DFT results

Compound, Space group, System, Theory, Remark, Ionization potential [eV], lab value
Zn2SSe, "P3m1, trigonal", "(11-20) facet, 3.9 Å film", DFT-PBEsol, -, 6.14, -
MgC2, I4/mmm, "(001) surface, 14.1 Å film", DFT-PBE, -, 6.89, -
orthorhombic tridymite (SiO2), "C2221, orthorhombic", "(110) facet, 4.4 Å film", DFT-PBEsol, -, 8.38, SiO2 (amorphous): ionisation energy = 9.4 eV
As, Cmce, "sheet, 2 layers", PBE+D3(BJ), -, 4.16, -
Ga3AlAs4, Cm, "(010) surface, 4.1 Å film", DFT-PBE, -, 5.35, -
Al2Se3, "Cc, monoclinic", "(010) facet, 6.7 Å film", DFT (LDA), -, 6.08, -
zincblende SnGe, -, "(110) facet, 11.0 Å film, hydrogen-capped", DFT-PBE, -, 4.47, -
3R-MoS2, -, "2D form, 2 layers", PBE+D3(BJ), doubtful, 5.42, "MoS2 (2H monolayer, P63/mmc): ionisation energy = 6.02 eV (monolayer, UPS)"
YNbO4, "P2/c, monoclinic", "(010) facet, 10.8 Å film", DFT-r2SCAN, -, 7.35, -
In2AlP2As, "Imm2, orthorhombic", "(010) facet, 12.4 Å film", RPBE, -, 5.10, -
Al2NP, "P3m1, trigonal", "(11-20) facet, 5.2 Å film", DFT (LDA), -, 5.49, -
BiSI, "Pnma, orthorhombic", "(010) facet, 8.3 Å film", HSE06@PBE, -, 6.50, "BiSI (Pnma): ionisation energy = 6.1 eV (approximate, BiOI contamination on sample surface)"